Computed values

LDA run on InPS₄ in No. 5, As_{S} (site 1 of 2), doped with 5% arsenic and biaxially strained by +0.75% in the (100) plane finished: total spin moment m_s of the cell = 1 Bohr magnetons, largest local spin magnetic moment μ_spin = 0.750 Bohr magnetons
PBEsol run on As₂Ni in No. 15, (001)-oriented surface, film thickness 7.9 Å finished: mean nearest-neighbour distance = 2.328 angstrom, film thickness (nucleus to nucleus) = 6.610 angstrom, smallest interatomic separation = 2.305 angstrom
RPBE run on AsCd₂Cl in No. 156, (11-20)-oriented surface, film thickness 4.5 Å finished: E_vac − E_VBM = 5.3 eV
r²SCAN run on CuNaO₂ in No. 12, (010)-oriented surface, film thickness 8.3 Å finished: E_vac − E_VBM = 4.1 eV
PBE+D3(BJ) run on AgAlCl₄ in No. 12, sheet, 1L finished: E_vac − E_VBM = 6.4 eV
r2SCAN+rVV10 run on N₃NbTi₂ in No. 139, (001)-oriented surface, film thickness 12.8 Å (remark: doubtful: it includes the strain energy of another functional's geometry) finished: E_surf = 1.9 J/m2
MACE-MPA-0 (machine-learned potential) run on AuRb in No. 221, (110)-oriented surface, film thickness 8.9 Å finished: E_surf = 0.2 J/m2
PBEsol run on Ge₃Si₂Sn in No. 31, (100)-oriented surface, H-terminated 6.1 Å slab finished: computed E_g = 1.4 eV
r²SCAN run on open-framework Si (Si24), neutral Vac_{Si} (site 2 of 3), 36-atom supercell, referenced to the pure elements (remark: doubtful: it includes the strain energy of another functional's geometry) finished: ΔE_f = 4.3 eV
PBEsol run on beta-MoSi₂, neutral Vac_{Si}, 27-site supercell, μ_Mo at the Mo-rich limit finished: ΔE_f = 1.2 eV
PBEsol run on Ge₃La₂Ni₂Pd₂Zn₃ in No. 164 finished: mean atomic volume = 17 Å^3/atom
LDA run on Br₄Cl₄TaY in No. 3 finished: mean atomic volume = 28 Å^3/atom
PBEsol run on ordered Zr₀.₅Ti₀.₅Si in No. 11, (010)-oriented surface, film thickness 7.4 Å finished: near-Fermi-level density of states (DOS, window half-width ≈ 0.2 eV) = 0.599 states/eV per atom
PBEsol run on SSe₂Sn₃ in No. 164, (10-10)-oriented surface, film thickness 7.2 Å finished: mean nearest-neighbour distance = 2.714 angstrom, film thickness (nucleus to nucleus) = 6.582 angstrom, smallest interatomic separation = 2.644 angstrom
r²SCAN run on ordered Ge₀.₂₅Si₀.₇₅O₂ in No. 65 finished: cell length a = 5.970 angstrom, unit-cell parameter b = 6.020 angstrom, c lattice constant = 5.454 angstrom
rSCAN run on Ge₂Pt in No. 58 finished: near-Fermi-level density of states (DOS, window half-width ≈ 0.2 eV) = 0.354 states/eV per atom
PBE run on zinc-blende BiTl, (110)-oriented surface, film thickness 12.4 Å finished: E_surf = 0.2 J/m2
LDA run on BiSbSnTe₄ in No. 160, sheet, 2-layer (remark: doubtful) finished: EA = 4.0 eV
PBEsol run on Au in Fm-3m, Mn substituting for Au, 1 in 27 finished: cell length a = 4.096 angstrom, average nearest-neighbor distance at the 12-coordinate dopant site = 2.864 angstrom, per-atom volume change ΔV/V_0 = -0.505 %
r2SCAN+D3(BJ) run on BrClV in No. 8 finished: largest local spin magnetic moment μ_spin = 2.422 Bohr magnetons
LDA run on fluorite-type CoSi₂ in No. 225, (110)-oriented surface, film thickness 3.8 Å finished: E_vac − E_F = 5.0 eV [observed: CoSi2 (Fm-3m): work function 4.77 eV (photoemission in ultrahigh vacuum)]
PBEsol run on B₂C₃Th₃ in No. 10 finished: smallest interatomic separation = 1.528 angstrom
HSE06 run on ordered InP₀.₂As₀.₈ in No. 8 finished: computed largest E_g near the Fermi energy = 0.580 eV, computed gap between the highest occupied and lowest unoccupied levels = 0.580 eV
WC run on BiLuSbSc in No. 160, (11-20)-oriented surface, film thickness 4.3 Å finished: EA = 3.8 eV
r²SCAN run on C₆N₉Nb₁₃Ta₂ in No. 8, well-separated dopants finished: near-Fermi-level density of states (DOS, window half-width ≈ 0.4 eV) = 0.430 states/eV per atom, pair interaction energy E_int (negative values indicate attraction) = 0.013 eV
LDA run on MnTe₂, (001) film, ca. 8 Å thick, outermost manganese exchanged for chromium finished: near-Fermi-level density of states (DOS, window half-width ≈ 0.2 eV) = 0.571 states/eV per atom, spin polarization near E_F = 77.31 %, largest local spin magnetic moment μ_spin = 3.526 Bohr magnetons
r²SCAN run on ZrPtGe2 in Pmn21, (100) surface, 4.1 Å film finished: E_surf = 1.2 J/m2
PBEsol run on MgHf2N3I in P4/mmm finished: near-Fermi-level density of states (DOS, window half-width ≈ 0.4 eV) = 0.203 states/eV per atom
CHGNet 0.3.0 (machine-learned potential) run on HfPt3S3Te2Se3, sheet finished: mixing energy relative to isostructural HfPt₃S₃Se₅ and HfPt₃S₃Te₅ sheets = -11.49 meV/atom
rev-vdW-DF2 run on GeMgO₆Si₂ in No. 146 finished: mean atomic volume = 12 Å^3/atom
HSEsol run on KRbSeBr6 in I-4m2 (remark: doubtful: it includes the strain energy of another functional's geometry) finished: excess enthalpy over a mechanical mixture of Fm-3m K₂SeBr₆ and Fm-3m Rb₂SeBr₆ = 0.385 meV/atom
HSE03 run on F₆K₂MgMn in No. 12, (110)-oriented surface, film thickness 12.4 Å finished: E_vac − E_VBM = 5.2 eV